First-principles data

We ran HISS on hexagonal PuH₃ (plutonium hydride) in P6₃/mmc and found that its largest single-site spin moment (m_max) is 4.097 μ_B.
We ran DFT-HSE06 on rhombohedral FeCaSb₂O₆ in R3 and found that its largest single-site spin moment (m_max) is 3.779 μ_B.
When trigonal MnSe₂ (manganese selenide) in P3̄m1 (spins up-up-down) is calculated with DFT-HSE06, the largest single-site spin moment (m_max) is 3.641 μ_B. Experiment gives MnSe2 (pyrite, Pa-3) an ordered moment of 5 μB (for Mn).
When orthorhombic Sr₄TiCoO₈ (strontium titanium cobalt oxide) in Cmmm is calculated with DFT-HSE06, the largest single-site spin moment (m_max) is 1.034 μ_B.
When tetragonal Sr-Co-Pd-Al compound Sr₂CoPd₃Al₄ in P4̄m2 is calculated with DFT-PBEsol (remark: doubtful), the largest single-site spin moment (m_max) is 0.000 μ_B.
We ran mBJ on CsRb2MnO4 in I-4 and found that its largest single-site spin moment (m_max) is 1.384 μ_B.
When CsMnCl3 in Pm-3m (+1.5% biaxial strain in the (001) plane) is calculated with DFT-HSE06, the largest single-site spin moment (m_max) is 4.537 μ_B.
We ran DFT-r2SCAN on rosiaite-type NiSb2O6 in P-31m (at 1.5 GPa) and found that its largest single-site spin moment (m_max) is 1.715 μ_B. Experiment gives NiSb2O6 (P42/mnm) at ambient pressure an ordered moment of 1.6 μB (for Ni, 1.5 K, neutron powder diffraction).
When wolframite-type MoMnO₄ is calculated with PBEsol+SOC (remark: not the ground state), the largest single-site spin moment (m_max) is 4.264 μ_B and the maximum on-site orbital magnetic moment (absolute value) is 0.007 μ_B.
We ran DFT-HSE06 on trigonal KAgRuCl₆ (potassium silver ruthenium chloride) in P312 (remark: doubtful: the run may have ended in a false, metastable or unconverged electronic or spin state) and found that its largest single-site spin moment (m_max) is 1.325 μ_B.
When monoclinic RuWO₅ (ruthenium tungsten oxide) in C2/c is calculated with DFT-HSE06, the largest single-site spin moment (m_max) is 0.002 μ_B.
We ran DFT-HSE06 on tetragonal Fe₂Ca₃O₅I₂ in I4/mmm and found that its largest single-site spin moment (m_max) is 4.218 μ_B.
When monoclinic Ca₂CuF₈ (calcium copper fluoride) in C2/m (+3% biaxial strain in the (010) plane) is calculated with DFT-HSE06, the largest single-site spin moment (m_max) is 0.585 μ_B.
We ran mBEEF on orthorhombic HfMn₂TeO₈ in Cmmm (spins ferromagnetic) and found that its largest single-site spin moment (m_max) is 3.111 μ_B.
We ran DFT-PBEsol on rhombohedral CdMoF₆ (cadmium molybdenum fluoride) in R3̄ and found that its largest single-site spin moment (m_max) is 1.231 μ_B.
When β-O in R-3m (at 1.5 GPa) is calculated with TASK, the largest single-site spin moment (m_max) is 0.670 μ_B.
We ran DFT-r2SCAN on monoclinic V₂In₃O₉ (vanadium indium oxide) in P2₁ and found that its largest single-site spin moment (m_max) is 0.990 μ_B.
When orthorhombic MnHg₂PN₄ in Fmm2 is calculated with WC, the largest single-site spin moment (m_max) is 3.568 μ_B.
We ran DFT-HSE06 on orthorhombic Hf₂TiCrN₄ (hafnium titanium chromium nitride) in Pmm2 (-0.8% biaxial strain in the (100) plane) and found that its largest single-site spin moment (m_max) is 2.903 μ_B.
We ran DFT-PBEsol on rhombohedral PbOsF₆ (lead osmium fluoride) in R3̄m and found that its largest single-site spin moment (m_max) is 1.135 μ_B.
We ran HSE12s on trigonal MnBa₃Sb₂O₆ in P3̄m1 (at 9 GPa) and found that its largest single-site spin moment (m_max) is 4.500 μ_B.
We ran DD-RSH-CAM on Y2MnZrS6 in R3 (spins parallel) and found that its largest single-site spin moment (m_max) is 4.577 μ_B.
When rhombohedral FeBaSb₂O₆ in R3 is calculated with vdW-DF-C09 (remark: doubtful: it relaxed to a cell whose proportions differ from the given one's by over 8%), the largest single-site spin moment (m_max) is 3.711 μ_B.
We ran rVV10 on rhombohedral FeI₃ (iron iodide) in R3̄ and found that its largest single-site spin moment (m_max) is 0.938 μ_B.
When tetragonal K₂NiCl₅ (potassium nickel chloride) in I4mm is calculated with mBJ, the largest single-site spin moment (m_max) is 1.168 μ_B.
We ran TASK on cubic Ba₂CrNbO₆ (barium chromium niobium oxide) in Fm3̄m (+1.6% uniaxial strain along [111]) (remark: not the ground state) and found that its largest single-site spin moment (m_max) is 2.960 μ_B.
When monoclinic CoCu₄Si₂S₇ in C2 is calculated with DFT-HSE06 (remark: not the ground state), the largest single-site spin moment (m_max) is 2.561 μ_B.
When tetragonal FeIn₂S₄ (iron indium sulfide) in I4̄ (-1% biaxial strain in the (110) plane) is calculated with DFT-r2SCAN, the largest single-site spin moment (m_max) is 3.411 μ_B, the strain energy is 1.326 meV per atom and the mean in-plane stress σ_∥ (positive = tensile) is -0.797 GPa.
When trigonal LaIrBiO₆ (lanthanum iridium bismuth oxide) in P3̄1c (on the lattice of LaIrSbO6) is calculated with DFT-HSE06, the largest single-site spin moment (m_max) is 0.728 μ_B.
We ran PBEsol+SOC on C4H12Br4FeAs in F-43m and found that its largest single-site spin moment (m_max) is 3.656 μ_B and its maximum on-site orbital magnetic moment (absolute value) is 0.068 μ_B.
We ran HSEsol on rhombohedral Mn₃MoO₆ (manganese molybdenum oxide) in R3̄ and found that its largest single-site spin moment (m_max) is 4.511 μ_B and its median optical transition energy is 2.265 eV.
When trigonal VMo₂Se₂Te₄ in P3m1 (+2% biaxial strain in the (0001) plane) is calculated with vdW-DF2, the largest single-site spin moment (m_max) is 1.299 μ_B, the strain energy is 6.685 meV per atom and the mean in-plane stress σ_∥ (positive = tensile) is 1.791 GPa.